Computed values

[PBEsol] tetragonal Sr2CuO2F2 in I4/mmm, no. 139: lowest q = 0 optical phonon frequency ν_opt (minus sign if imaginary) = 121.8 cm-1
[HSE06] cubic PdZn3N in Pm-3m, no. 221: polycrystalline Poisson's ratio ν (Hill average) = 0.381, speed of sound (longitudinal, polycrystalline) = 4.530 km s⁻¹, transverse acoustic velocity vT in polycrystalline form = 1.988 km s⁻¹, elastic-constant Debye temperature TD = 280.1 K
[PET-OMat-S (machine-learned potential)] monoclinic Hf3ZnCd2Ga6 in C2/m, no. 12: volume per atom = 18 Å³/atom
[LDA] trigonal KPS2 in P-3m1, no. 164: C13 = 33.19 GPa, C33 = 109.0 GPa, C44 = 34.22 GPa, polycrystalline Poisson's ratio ν (Hill average) = 0.240, speed of sound (longitudinal, polycrystalline) = 6.181 km s⁻¹, transverse acoustic velocity vT in polycrystalline form = 3.616 km s⁻¹
[PET-OMat-S (machine-learned potential)] chalcopyrite MgSiP2 in I-42d, +2% uniaxial strain along [100]: volume per atom = 21 Å³/atom; vs experiment: unstrained MgSiP2 (I-42d): volume = 20.65 Å³/atom (diffraction)
[PBEsol] orthorhombic La2NiZn in Amm2, no. 38, biaxial ε∥ = +3%, (001) plane: volume per atom = 25 Å³/atom
[HISS] cubic Ag4SnBi in F-43m, no. 216: DOS within ~0.2 eV of EF = 0.414 states/eV per atom
[r2SCAN+D3(BJ)-ATM] orthorhombic ordered Sr0.75Ca0.25S in Cmmm, no. 65: volume per atom = 26 Å³/atom
[r2SCAN] TiGeSi2O8 in Immm, -1.6% biaxial strain in the (001) plane: low-frequency dielectric constant = 19
[r2SCAN] orthorhombic TiNb2Sb in Ama2, no. 40: unit-cell parameter a = 5.259 Å, unit-cell parameter b = 7.411 Å, cell parameter along the c axis = 7.445 Å, ρ_calc = 8.136 g/cm3, ⟨dNN⟩ = 2.695 Å
[PET-OMat-S (machine-learned potential)] monoclinic MgAgInTe3 in Cm, no. 8: Voigt–Reuss–Hill shear modulus = 9.92 GPa, Young's modulus (Voigt–Reuss–Hill average) = 27.07 GPa, polycrystalline Poisson's ratio ν (Hill average) = 0.365, speed of sound (longitudinal, polycrystalline) = 3.058 km s⁻¹, transverse acoustic velocity vT in polycrystalline form = 1.410 km s⁻¹, elastic-constant Debye temperature TD = 144.7 K
[MACE-MPA-0 (machine-learned potential)] tetragonal HfTiSi in P4/nmm, no. 129, uniaxial [110] strain of +1.6%: volume per atom = 17 Å³/atom
[HSE06] cubic CdThF6 in Fm-3m, no. 225: C44 = 7.23 GPa, polycrystalline Poisson's ratio ν (Hill average) = 0.358
[HISS] cubic Cu3RhAl4 in Im-3m, no. 229: volume per atom = 13 Å³/atom
[PBEsol] cubic germanium diphosphide (GeP2) in Pa-3, no. 205: DOS within ~0.4 eV of EF = 0.261 states/eV per atom
[HSEsol] rhombohedral Mo2Ti3Mn in R-3m, no. 166: calculated bandgap energy = 0.0 eV
[r2SCAN] BaAs3 in C2/m, +0.8% biaxial strain in the (001) plane: volume per atom = 28 Å³/atom
[PBE0-1/3] rhombohedral Sb2S2Se in R-3m, no. 166, biaxial ε∥ = -2.25%, (0001) plane: calculated smallest direct gap = 1.885 eV; vs experiment: Sb2S2Se (alloy, Pnma): band gap = 1.42 eV (film, optical transmission)
[SCAN+rVV10] trigonal TiNbSnC in P-3m1, no. 164: volume per atom = 15 Å³/atom
[r2SCAN] tetragonal Sc2HfWO in P4/mmm, no. 123: volume per atom = 17 Å³/atom
[PBEsol] cubic Laves phase ZrCo2: compression modulus = 207 GPa; vs experiment: bulk modulus = 153 GPa
[PBEsol] cubic PdGaAl in F-43m, no. 216: compression modulus = 118 GPa
[vdW-DF-C09] orthorhombic K2NaLiSSe in Pmm2, no. 25: me* = 0.28 m_e
[PET-OMAD-S+D3(BJ) (machine-learned potential)] LuGa4N5 in I4/m: C44 = 153.6 GPa, polycrystalline Poisson's ratio ν (Hill average) = 0.248, speed of sound (longitudinal, polycrystalline) = 6.802 km s⁻¹, transverse acoustic velocity vT in polycrystalline form = 3.939 km s⁻¹, elastic-constant Debye temperature TD = 604.5 K